{"formula": "Bi2Si3O9", "sg": "P63/m", "case": "-0.75% biaxial strain in the (10-10) plane", "xc": "SevenNet-l3i5 (machine-learned potential)", "elastic strain energy [meV atom⁻¹]": 0.562, "direction-averaged in-plane stress σip (positive for tension) [GPa]": -0.847}
{"formula": "TaYMgBaO6", "sg": "F-43m", "xc": "HSE06 hybrid DFT", "calculated smallest valence-to-conduction band gap at the same k-point [eV]": 4.546}
{"formula": "ZrP2O6H2", "sg": "P-3m1", "xc": "DFT-LDA", "remark": "doubtful", "directionally averaged hole effective mass (harmonic mean) [m_0]": 1.860}
{"formula": "spinel nickel germanate", "xc": "DFT-LDA", "maximum local spin moment [μB]": 1.518, "experiment": "ordered moment 2.2 μB (spinel, for Ni, neutron diffraction)"}
{"formula": "FeC4O4", "sg": "Ibam", "case": "+2% uniaxial strain along [100]", "xc": "HSE06 hybrid DFT", "calculated smallest valence-to-conduction band gap at the same k-point [eV]": 3.111}
{"formula": "MoTaTi2GeSi", "sg": "Pm", "xc": "r2SCAN meta-GGA", "N(E) within ~0.4 eV of EF [states/eV per atom]": 0.658}
{"formula": "Ca2ScTaO6", "sg": "Fm-3m", "xc": "WC", "directionally averaged hole effective mass (harmonic mean) [m_0]": 1.274}
{"formula": "CoNiCu5", "sg": "Cm", "xc": "r2SCAN meta-GGA", "average volume per atom [Å³ per atom]": 11.2}
{"formula": "InAuPd2", "sg": "P4/mmm", "xc": "r2SCAN meta-GGA", "N(E) within ~0.2 eV of EF [states/eV per atom]": 0.173, "average Fermi velocity [10⁵ m/s]": 6.327, "shear modulus (VRH average) [GPa]": 56.87, "modulus of elasticity (Hill average) [GPa]": 151.9, "C11 [GPa]": 211.6, "C12 [GPa]": 118.4}
{"formula": "lead(IV) sulfide", "sg": "P42/nmc", "xc": "r2SCAN+D3(BJ)", "remark": "doubtful: it relaxed to a cell whose proportions differ from the given one's by over 8%", "shear modulus (VRH average) [GPa]": 11.29, "modulus of elasticity (Hill average) [GPa]": 30.16, "C11 [GPa]": 75.31, "C12 [GPa]": 18.67, "C13 [GPa]": 26.91, "C33 [GPa]": 25.68}
{"formula": "PbHgF6", "sg": "R-3", "xc": "r2SCAN meta-GGA", "remark": "doubtful", "ΔHf [eV per atom]": -1.90}
{"formula": "Au7Co", "sg": "Fm-3m", "xc": "HSE12", "remark": "not the ground state", "N(E) within ~0.2 eV of EF [states/eV per atom]": 0.252, "DOS spin polarization near EF [%]": 0.98, "maximum local spin moment [μB]": 2.092}
{"formula": "Pb2Sn2SSe3", "sg": "P3m1", "xc": "DFT (PBEsol)", "electron effective mass m* [m_0]": 0.19}
{"formula": "WMo3Te8", "sg": "Imm2", "case": "+1.5% biaxial strain in the (010) plane", "xc": "r2SCANh", "calculated energy gap [eV]": 1.15}
{"formula": "MgAg3", "sg": "Pmmn", "xc": "DFT (PBEsol)", "average volume per atom [Å³ per atom]": 16.9, "experiment": "MgAg3 (Pm-3m): volume 17.34 Å³/atom (diffraction)"}
{"formula": "SnNbTiHf", "sg": "P4mm", "case": "-0.8% biaxial strain in the (001) plane", "xc": "DFT (PBEsol)", "average volume per atom [Å³ per atom]": 18.8}
{"formula": "BaCu2InSe3S", "sg": "Cm", "xc": "vdW-DF-C09", "N(E) within ~0.2 eV of EF [states/eV per atom]": 0.392}
{"formula": "V2CrIr2CuGa2", "sg": "P-4m2", "xc": "MACE-MPA-0 (machine-learned potential)", "remark": "without LO-TO splitting", "highest phonon wavenumber at q = 0 (without LO–TO splitting) [cm-1]": 227}
{"formula": "AgNiCoSb4", "sg": "C2/m", "case": "+0.5% biaxial strain in the (010) plane", "xc": "PET-OMat-S (machine-learned potential)", "elastic strain energy [meV atom⁻¹]": 0.366, "direction-averaged in-plane stress σip (positive for tension) [GPa]": 0.536}
{"formula": "nickel monosilicide", "sg": "Pmmn", "case": "+5.4% shear strain between [010] and [100]", "xc": "optPBE-vdW", "N(E) within ~0.2 eV of EF [states/eV per atom]": 0.321, "average Fermi velocity [10⁵ m/s]": 5.507, "elastic strain energy [meV atom⁻¹]": 11.48, "shear stress τ [GPa]": 5.702}
{"formula": "Cu6SnMoS8", "sg": "F-43m", "case": "+1.8% shear strain between [110] and [001]", "xc": "SG4", "directionally averaged hole effective mass (harmonic mean) [m_0]": 0.498}
{"formula": "Pt2CoFe3", "sg": "P2/m", "case": "-1.2% biaxial strain in the (010) plane", "xc": "PET-OMat-S (machine-learned potential)", "average volume per atom [Å³ per atom]": 13.0}
{"formula": "Ga2Mn2Y2C", "sg": "C2/m", "xc": "HSE06 hybrid DFT", "remark": "doubtful: it includes the strain energy of another functional's geometry", "ΔHf [eV per atom]": -0.39}
{"formula": "PtAg2Sr", "sg": "Cmcm", "xc": "DFT-LDA", "N(E) within ~0.2 eV of EF [states/eV per atom]": 0.322}
{"formula": "Ni2PtCoSi4", "sg": "I4mm", "case": "+2.4% biaxial strain in the (001) plane", "xc": "LDA (VWN)", "N(E) within ~0.2 eV of EF [states/eV per atom]": 0.382}
{"formula": "copper(II) chloride", "case": "ultrathin sheet", "xc": "DFT (PBEsol)", "conduction band minimum below the vacuum level [eV]": 6.35}
{"formula": "SnZnMn6", "sg": "P-6m2", "xc": "PET-OMat-S (machine-learned potential)", "remark": "not the ground state", "lowest q = 0 optical phonon frequency ν_opt (minus sign if imaginary) [cm-1]": 94.46}
{"formula": "Ir3Si", "sg": "Fm-3m", "xc": "SCAN+rVV10", "average volume per atom [Å³ per atom]": 13.6}
{"formula": "Sn4AgAuPd2", "sg": "P-3m1", "case": "+1.5% uniaxial strain along [0001]", "xc": "DFT-LDA", "N(E) within ~0.2 eV of EF [states/eV per atom]": 0.364}
{"formula": "ZnScInO4", "sg": "R3m", "case": "+2% biaxial strain in the (0001) plane", "xc": "revTPSS", "electron effective mass m* [m_0]": 0.24}
{"formula": "NiLaO2", "sg": "P4/mmm", "case": "at 10 GPa", "xc": "DFT (PBEsol)", "N(E) within ~0.2 eV of EF [states/eV per atom]": 0.310, "average Fermi velocity [10⁵ m/s]": 5.012, "DOS spin polarization near EF [%]": -6.14, "maximum local spin moment [μB]": 0.097}
{"formula": "RuLaSi2", "sg": "Cmcm", "xc": "PET-OMat-S (machine-learned potential)", "ΔHf [eV per atom]": -0.71}